Simulation summary

SevenNet-0 (machine-learned potential) gives calcium nickel arsenide (CaNi2As2) [I4/mmm] a mean atomic volume of 16.7 A^3/atom.
PBEsol+D3(BJ)-ATM gives indium gallium aluminum selenide (In2GaAlSe6) [P-6m2] a mean atomic volume of 23.6 A^3/atom.
PBE predicts that Cd2ZnS2Se [Imm2] ((010)-plane biaxial strain: -1.6%) has a lattice parameter a of 4.046 Å, a b of 4.206 Å, a lattice parameter c of 17.44 Å, a density of 4.847 g cm⁻³, a mean nearest-neighbor separation of 2.482 Å and a smallest first-neighbour distance of selenium of 2.486 Å.
PET-OMAD-S (machine-learned potential) predicts that ScNbSi [Fmmm] has a mean atomic volume of 17.1 A^3/atom.
PBEsol predicts that ordered In0.5Al0.5N [P3m1] has a density of 5.461 g cm⁻³, a mean nearest-neighbor separation of 1.963 Å, a lattice parameter a of 3.311 Å, a lattice parameter c of 21.75 Å and a mean distance d_avg of the 4 nearest atoms from the In site of 2.113 Å.
PBE gives AgCrZrTe4 [P2/m] a Te-site bond distance averaged over the first neighbor shell of 2.891 Å.
PET-OMAD-S (machine-learned potential) gives WMo2N3 [Cm] a wavenumber of the lowest-lying optical phonon at the Brillouin zone centre (negative if imaginary) of 128.1 cm⁻¹.
PBEsol predicts that platinum nickel germanide (PtNi3Ge4) [P4/mmm] has an electronic density of states near the Fermi level (within about 0.2 eV) of 0.534 states/eV per atom.
PBE gives ScInGaN3 [P3m1] (-1.6% biaxial strain in the (10-10) plane) (remark: doubtful) an orientationally averaged effective hole mass (harmonic average) of 0.657 mₑ.
PET-OMat-S (machine-learned potential) gives a 2D form of copper tungsten sulfide (Cu2WS4) (uniaxially strained in-plane by +2%, normal to a shortest lattice vector) (remark: without LO-TO splitting) a maximum zone-center phonon frequency (no LO-TO splitting) of 442 cm⁻¹.
PBE0@PBE gives cubic perovskite YAlO3 a calculated bandgap of 5.41 eV.
PBEsol predicts that ZrTi2N3 [P-3m1] has a wavenumber of the lowest-lying optical phonon at the Brillouin zone centre (negative if imaginary) of 171.5 cm⁻¹.
PBEsol gives BaPbN2C2S2Cl2 [Pm] (uniaxial strain ε = -0.8% along [010]) a CBM effective mass of 0.81 mₑ.
PET-OMAD-S (machine-learned potential) gives zirconium niobium titanium silicide (ZrNb2TiSi4) [Pmm2] a wavenumber of the lowest-lying optical phonon at the Brillouin zone centre (negative if imaginary) of -45.55 cm⁻¹.
PBE predicts that NaNbO3 [R3c] (-0.75% uniaxial strain along [0001]) has an E_strained − E_unstrained of 0.398 meV/atom and a uniaxial stress (tension positive) of -1.166 GPa.
r²SCAN+rVV10 predicts that lead zirconium hafnium oxide (Pb3ZrHf2O9) [Pmm2] (remark: doubtful) has an orientationally averaged effective hole mass (harmonic average) of 0.589 mₑ.
PBEsol predicts that Hf2SnSiO8 [I-4m2] (remark: doubtful) has an orientationally averaged effective hole mass (harmonic average) of 3.805 mₑ.
PBEsol gives bismuth nickel oxide (BiNiO3) [R3c] a wavenumber of the lowest-lying optical phonon at the Brillouin zone centre (negative if imaginary) of 99.97 cm⁻¹.
r2SCAN predicts that cubic ZrN ((001)-plane biaxial strain: +1.5%) (remark: without LO-TO splitting) has a maximum zone-center phonon frequency (no LO-TO splitting) of 499 cm⁻¹.
MACE-MPA-0 (machine-learned potential) gives scandium indium aluminum nitride (Sc2InAlN4) [P2/m] (+2.25% axial strain along [001] at fixed cross-section) an E_strained − E_unstrained of 6.879 meV/atom and a uniaxial stress (tension positive) of 8.688 GPa.
LDA predicts that titanium silicide (TiSi) [Cmmm] (under 7.5 GPa) has a mean atomic volume of 13.2 A^3/atom.
MEAM (force field) predicts that wurtzite AlN [P63mc] has a c44 of 69.19 GPa, a polycrystalline Poisson's ratio ν (Hill average) of 0.365, a Vickers hardness (empirical model) of 10.60 GPa, a longitudinal wave velocity of the polycrystalline aggregate of 10.06 km/s, a polycrystalline transverse sound velocity of 4.640 km/s and a Debye temperature ΘD from the average sound velocity of 712.1 K. When AlN (P63mc) is measured, the C44 is 118 GPa, the Poisson's ratio is 0.24 (ceramic, 298 K, hot-pressed), the Knoop hardness is 12 GPa (295 K), the longitudinal speed of sound is 10.4 km/s, the transverse speed of sound is 6.396 km/s (single crystal, average of measured single-crystal elastic constants) and the Debye temperature is 1150 K (wurtzite).
PBE predicts that CrAsO4 [Cmcm] (remark: not the ground state; doubtful: it includes the strain energy of another functional's geometry) has a ΔEf of -1.35 eV/atom. In experiments on CrAsO4 (phase not stated), the formation enthalpy is -1062.1 kJ/mol (298.15 K).
PBE+rVV10L predicts that intermetallic FePtPd [Imm2] (remark: doubtful: it includes the strain energy of another functional's geometry) has a ΔEf of -0.15 eV/atom.